Computed values

| crystal | symmetry | case | measured | functional | cell volume per atom [Å3/atom] |
|---|---|---|---|---|---|
| hexagonal Ti<sub>5</sub>Zr | P-62m, No. 189 | - | - | DFT (PBEsol) | 17.7 |
| palladium | - | -0.8% uniaxial strain along [111] | unstrained Pd (Fm-3m): volume = 14.71 Å³/atom (diffraction) | optB88-vdW | 15.2 |
| monoclinic Ba<sub>2</sub>LaNbO<sub>6</sub> | C2/m, No. 12 | -1% uniaxial strain along [010] | unstrained Ba2LaNbO6 (C2/m): volume = 16.10 Å³/atom (diffraction) | r2SCAN+D3(BJ) | 16.0 |
| cubic TaRh<sub>7</sub> | Fm-3m, No. 225 | - | - | PET-MAD-S 1.6 (machine-learned potential) | 14.1 |
| PuCl3 | P63/m | +3% biaxial strain in the (0001) plane | unstrained PuCl3 (P63/m): volume = 24.99 Å³/atom (diffraction) | DFT (r2SCAN) | 26.2 |
| VAs | I41md | - | - | optPBE-vdW | 15.5 |
| rhombohedral Ba<sub>2</sub>CdCu | R3m, No. 160 | - | - | MACE-MPA-0 (machine-learned potential) | 42.4 |
| orthorhombic ordered Ga<sub>0.8</sub>Al<sub>0.2</sub>Sb | Imm2, No. 44 | - | - | PET-OMat-S (machine-learned potential) | 30.1 |
| orthorhombic ordered RbAuSe<sub>0.5</sub>Te<sub>0.25</sub>S<sub>0.25</sub> | Imm2, No. 44 | - | - | r2SCANh+SOC | 33.6 |
| RuPtRhAl3 | Amm2 | - | - | hybrid DFT (HSE06) | 14.1 |
| orthorhombic ordered Cd<sub>0.5</sub>Mg<sub>0.5</sub>S | Pmn2<sub>1</sub>, No. 31 | - | - | vdW-DF3-opt1 | 23.7 |
| trigonal CaZn<sub>5</sub>P<sub>4</sub> | P-3m1, No. 164 | - | - | PET-OMat-S (machine-learned potential) | 18.2 |
| cubic PbHg<sub>3</sub>Te<sub>4</sub> | P-43m, No. 215 | - | - | DFT (r2SCAN) | 38.6 |
| rhombohedral FrBe<sub>2</sub>BO<sub>3</sub>F<sub>2</sub> | R32, No. 155 | +2% biaxial strain in the (0001) plane | - | BEEF-vdW | 15.1 |
| VTaGe4 | C2/m | at 20 GPa | - | DFT-LDA | 13.6 |
| tetragonal germanium tetrachloride | I-42m, No. 121 | - | GeCl4 (P21/c): volume = 29.76 Å³/atom (193 K, diffraction) | SevenNet-l3i5+D3(BJ) (machine-learned potential) | 29.6 |